r2SCAN+U predicts that iron(III) selenate (Fe2(SeO4)3) (R-3) has a computed least direct gap slope with log volume of -1.35 eV, a log moment slope with log volume of -0.02 and a hydrostatic bulk modulus of 46.7 GPa. r2SCAN+rVV10 predicts that HfZrSeS5 (Pm) has a computed least direct gap slope with log volume of 0.82 eV and a hydrostatic bulk modulus of 36.6 GPa. r2SCAN gives TlBiCr2O8 (P-3) a computed least direct gap slope with log volume of 2.16 eV and a hydrostatic bulk modulus of 13.8 GPa. r2SCAN+U predicts that MnV(P2O7)2 (P1) has a computed least direct gap slope with log volume of 2.98 eV, a log moment slope with log volume of 0.01 and a hydrostatic bulk modulus of 51.4 GPa. r2SCAN+rVV10 predicts that WMo2S6 (P3m1) has a computed least direct gap slope with log volume of -1.24 eV and a hydrostatic bulk modulus of 36.1 GPa. r2SCAN+rVV10 gives C5H6N2O4 (C2/c) a computed least direct gap slope with log volume of 0.39 eV and a hydrostatic bulk modulus of 14.9 GPa. r2SCAN+rVV10 predicts that TiP2S6 (Fdd2) has a computed least direct gap slope with log volume of 0.90 eV and a hydrostatic bulk modulus of 13.7 GPa. r2SCAN+rVV10 predicts that Pt3TeS8 (R-3m) has a computed least direct gap slope with log volume of 0.39 eV and a hydrostatic bulk modulus of 29.2 GPa. r2SCAN+rVV10 gives IrWSe4 (Cm) a computed least direct gap slope with log volume of 0.62 eV, a log moment slope with log volume of 0.81 and a hydrostatic bulk modulus of 36.0 GPa. r2SCAN gives BaSrNF (R3m) a computed least direct gap slope with log volume of 1.06 eV and a hydrostatic bulk modulus of 50.7 GPa. r2SCAN gives BaTiO3 (P21/m) a computed least direct gap slope with log volume of 0.24 eV and a hydrostatic bulk modulus of 54.3 GPa. In the lab, BaTiO3 (P4mm) shows a bulk modulus of 156 GPa. r2SCAN predicts that PdTiTeO6 (P-31c) has a computed least direct gap slope with log volume of 0.78 eV, a log moment slope with log volume of 0.13 and a hydrostatic bulk modulus of 129 GPa. r2SCAN+U+rVV10 predicts that trivanadium heptoxide (V3O7) (Pmmn) has a computed least direct gap slope with log volume of 0.78 eV, a log moment slope with log volume of 0.07 and a hydrostatic bulk modulus of 49.1 GPa. r2SCAN+rVV10 predicts that CuP10 (P-1) has a computed least direct gap slope with log volume of 1.88 eV and a hydrostatic bulk modulus of 20.2 GPa. r2SCAN predicts that MgP8N14 (Cmcm) has a computed least direct gap slope with log volume of 0.26 eV and a hydrostatic bulk modulus of 124 GPa. r2SCAN predicts that LaZrSbO6 (P312) has a computed least direct gap slope with log volume of -2.47 eV and a hydrostatic bulk modulus of 130 GPa. r2SCAN gives cadmium cyanamide (CdCN2) (R-3m) a computed least direct gap slope with log volume of -3.36 eV and a hydrostatic bulk modulus of 91.0 GPa. r2SCAN+U gives La2MnFeO6 (C2/m) a computed least direct gap slope with log volume of 3.39 eV, a log moment slope with log volume of 0.18 and a hydrostatic bulk modulus of 161 GPa. r2SCAN predicts that magnesium tungsten oxide (MgWO4) (P2/c) has a computed least direct gap slope with log volume of -0.97 eV and a hydrostatic bulk modulus of 125 GPa. As measured, it has a bulk modulus of 160 GPa (wolframite, powder, high-pressure x-ray diffraction). r2SCAN predicts that SrYAuS3 (Cmcm) has a computed least direct gap slope with log volume of -0.54 eV and a hydrostatic bulk modulus of 58.8 GPa. r2SCAN+U gives Gd3FeO6 (Cmc21) a computed least direct gap slope with log volume of 1.57 eV, a log moment slope with log volume of 0.03 and a hydrostatic bulk modulus of 142 GPa. r2SCAN+U predicts that Ti4V2O9 (Cc) has a computed least direct gap slope with log volume of 0.94 eV, a log moment slope with log volume of 0.58 and a hydrostatic bulk modulus of 197 GPa. r2SCAN+U+rVV10 predicts that Cs3MnBr5 (I4/mcm) has a computed least direct gap slope with log volume of -1.63 eV, a log moment slope with log volume of 0.00 and a hydrostatic bulk modulus of 13.9 GPa. r2SCAN+rVV10 gives Ra2NCl (R-3m) a computed least direct gap slope with log volume of 2.47 eV and a hydrostatic bulk modulus of 41.7 GPa.